[DFT-LDA] CdBaAsF (P4/nmm, no. 129), point defect Cu_Cd, 1 in 8: a-axis lattice constant = 4.286 Å, unit cell dimension c = 9.307 Å, mean distance between the dopant and its 8 nearest neighbours = 2.782 Å, relative change in volume per atom = -1.482 %
[PBE0@PBE] β-germanium nitride: calculated minimum direct band gap = 4.370 eV
[DFT-LDA] Pd2CaGe2 (I4/mmm, no. 139), point defect As_Ge, 1 in 10 (remark: doubtful: it includes the strain energy of another functional's geometry): substitution energy E_sub = -0.1 eV
[optB88-vdW] PdPtGe2 (Pmc21, no. 26), (010) face, 18.4 Å film: calculated band gap = 0.0 eV
[DFT-LDA] full-Heusler Ga2IrLi, (110) face, 10.6 Å film (remark: doubtful: it includes the strain energy of another functional's geometry): γ_surf = 1.2 J/m^2
[PBEsol+U] NbCoO4 (C2/m, no. 12), (100) face, 5.8 Å film: electron affinity (EA) = 6.4 eV
[r2SCAN meta-GGA] Cu2Sb (dicopper antimonide) (P4/nmm, no. 129), point defect Bi_Sb, 1 in 8: average DOS within approximately ±0.4 eV of the Fermi level = 0.273 states/eV per atom
[GGA-PBE] TeSe3O12 (P-1): conduction-band effective mass = 0.71 mₑ
[DFT-LDA] orthorhombic MgGeN2 (Pna21), (100) surface, 8.2 Å film: mean nearest-neighbour (NN) spacing = 1.837 Å, extent of the slab's atomic coordinates along the surface normal = 6.543 Å, smallest interatomic separation = 1.746 Å
[HSE06@PBE] HfO2 (hafnium oxide), slab cut parallel to the (001) plane, about 10 Å thick, with Se for the outermost O: calculated minimum direct band gap = 3.589 eV
[GGA-PBEsol] GaSe, Hg substituting for Ga in a sheet, under -1% of biaxial strain in its plane, 25% Hg: separation of the outermost nuclei along the surface normal = 5.402 Å, mean distance between the dopant and its 4 nearest neighbours = 2.657 Å, relative change in area per atom = 0.000 %
[GGA-PBE] zinc blende indium antimonide (F-43m, no. 216), neutral point defect Va_Sb, 32-atom cell: average outward relaxation of the first-neighbor shell around the defect = -0.093 Å, maximum atomic displacement in the host lattice = 0.705 Å
[GGA-PBE] β-manganese dioxide (P42/mnm, no. 136), (100) face, 11.1 Å film (remark: not the ground state): electron work function = 6.9 eV [measured: MnO2 (β, P42/mnm): work function = 5.38 eV (pyrolytic, n-type, high vacuum after heat treatment)]
[GGA-PBE] YAgW2O8 (C2/m): calculated band gap = 2.9 eV
[HSE06 hybrid DFT] ordered Hf0.5Ti0.5O2 (I-4m2, no. 119): calculated band gap = 3.7 eV [measured: Hf0.5Ti0.5O2 (orthorhombic, Pbcn): optical gap = 3.42 eV (nanostructure, nanocrystalline sputtered film, allowed indirect transition, optical transmission)]
[PET-OMAD-S (machine-learned potential)] Nb2AsP (Pc), (010) surface, 4.8 Å film: γ_surf = 1.9 J/m^2
[PET-OMat-S (machine-learned potential)] HT-clinoenstatite magnesium metasilicate: volume per atom = 11 Å3/atom [measured: MgSiO3 (Pbca): volume = 10.40 Å³/atom (diffraction)]
[GGA-PBEsol] CoFeB (Fmmm, no. 69), (110) face, 5.3 Å film: γ_surf = 3.0 J/m^2
[PBE+D3(BJ)] ordered Bi2S1.5Te1.5 (P-1, no. 2), neutral point defect Va_S (6-fold site), 30-atom cell: average outward relaxation of the first-neighbor shell around the defect = -0.050 Å, maximum atomic displacement in the host lattice = 0.090 Å
[GGA-PBE] Fe2CoPd (P4/mmm): calculated band gap = 0.0 eV
[GGA-PBEsol] Zn2Ga2InAlO8 (Pm, no. 6) (remark: doubtful): directionally averaged hole effective mass (harmonic mean) = 1.140 mₑ
[GGA-PBEsol] alpha-cristobalite silica (P43212, no. 96), (100) face, 12.6 Å film: γ_surf = 2.0 J/m^2 [measured: SiO2 (phase not stated): mean surface energy = 0.3 J/m²]
[GGA-PBE] Zn2MgBa3B3O9F3 (R3, no. 146): volume per atom = 14 Å3/atom
[vdW-DF-cx] hcp nickel, (10-10) face, 6.4 Å film: average DOS within approximately ±0.2 eV of the Fermi level = 1.937 states/eV per atom, spin polarisation of the electronic states near the Fermi level = -83.91 %, max. atomic spin moment ms = 0.697 Bohr magnetons